Calculated properties

Au2GeTe3 [Imm2, no. 44]
functional: DFT (r2SCAN)
atomic volume: 30.4 Å3/atom

Ni2Ti3Cu3Al2 [Pm, no. 6]
functional: DFT (r2SCAN)
atomic volume: 13.5 Å3/atom

NbMoC2 [P-6]
functional: DFT (r2SCAN)
atomic volume: 10.9 Å3/atom

MgCdZn4S6 [Cm]
functional: DFT (PBEsol)
atomic volume: 20.6 Å3/atom

MgHg4Se2Te3 [I-4m2, no. 119]
functional: DFT (r2SCAN)
atomic volume: 32.8 Å3/atom

mercuric tungstate (HgWO4) [I41/a, no. 88]
functional: hybrid DFT (HSE06)
atomic volume: 13.2 Å3/atom
experiment: HgWO4 (C2/c): volume = 13.47 Å³/atom (295 K, diffraction)

low cristobalite (silicon(IV) oxide)
functional: Vashishta (force field)
atomic volume: 13.5 Å3/atom
experiment: volume = 14.11 Å³/atom (10 K, diffraction)

Hf2GeSiO8 [I-4, no. 82]
functional: DFT (r2SCAN)
atomic volume: 9.9 Å3/atom

CdHg2S2Se [Cmc21]
functional: Stillinger-Weber (force field)
atomic volume: 26.0 Å3/atom

RhCo2CuAl4 [R-3m, no. 166]
functional: DFT (PBEsol)
atomic volume: 12.2 Å3/atom

2H delafossite YCuO2, biaxially strained by -3% in the (0001) plane
functional: DFT (PBEsol)
atomic volume: 14.5 Å3/atom

TiVB2 [Pmc21, no. 26], at p = 5 GPa
functional: BEEF-vdW
atomic volume: 9.6 Å3/atom

Ta3Nb2CrC6 [P3m1, no. 156]
functional: DFT (PBEsol)
atomic volume: 10.6 Å3/atom

Cu4Al [P213, no. 198], biaxially strained by +2% in the (001) plane
functional: DFT (PBEsol)
atomic volume: 12.3 Å3/atom

MnRu3Ga4 [P4/mmm, no. 123]
functional: PET-OMat-S (machine-learned potential)
atomic volume: 14.0 Å3/atom

In4NSb3 [R3m, no. 160], at p = 4.5 GPa
functional: MACE-MPA-0 (machine-learned potential)
atomic volume: 28.1 Å3/atom